First-principles data

Q: What does PET-OMat-S (machine-learned potential) give for the Sc-Nb-Al compound ScNbAl4 in #216?
A: The bulk modulus is 110 GPa.

Q: What does DFT-PBEsol give for the lanthanum titanium silicide LaTiSi3 in #194?
A: The bulk modulus is 109 GPa.

Q: What does PET-MAD-S 1.6 (machine-learned potential) give for the Ca-La-Ti-Ir compound CaLaTi4Ir6 in #139?
A: The bulk modulus is 152 GPa.

Q: What does DFT-PBEsol give for the Mn-Fe-Al-Sn compound Mn2Fe4Al5Sn in #44?
A: The bulk modulus is 113 GPa.

Q: What does PET-OMAD-S (machine-learned potential) give for the indium gallium nitride In4Ga3N7 in #160?
A: The bulk modulus is 146 GPa.

Task: estimate the DFT-PBEsol result for the Au-Ag-Al compound Au2AgAl in #166.
Answer: bulk modulus 127 GPa

Task: estimate the MACE-MPA-0 (machine-learned potential) result for the titanium nitride Ti3N4 in #12.
Answer: bulk modulus 206 GPa
Experiment gives Ti3N4 (I-43d) a bulk modulus of 290 GPa (X-ray P-V equation of state in a diamond anvil cell).

Task: estimate the MACE-MPA-0+D3(BJ) (machine-learned potential) result for the tin lead titanium oxide SnPbTi2O6 in #99.
Answer: bulk modulus 61 GPa

Task: estimate the DFT-PBEsol result for B2Ga4As3Sb3 in #156.
Answer: bulk modulus 67 GPa

Task: estimate the SevenNet-0 (machine-learned potential) result for the Ti-Fe-Sn compound Ti2FeSn3 in #65 (remark: not the ground state).
Answer: bulk modulus 91 GPa

Q: What does PET-MAD-S 1.6 (machine-learned potential) give for ordered Al2As0.5Sb0.5Bi in #10?
A: The bulk modulus is 62 GPa.

Q: What does MACE-MPA-0 (machine-learned potential) give for the Ca-La-Ni compound CaLaNi in #107?
A: The bulk modulus is 30 GPa.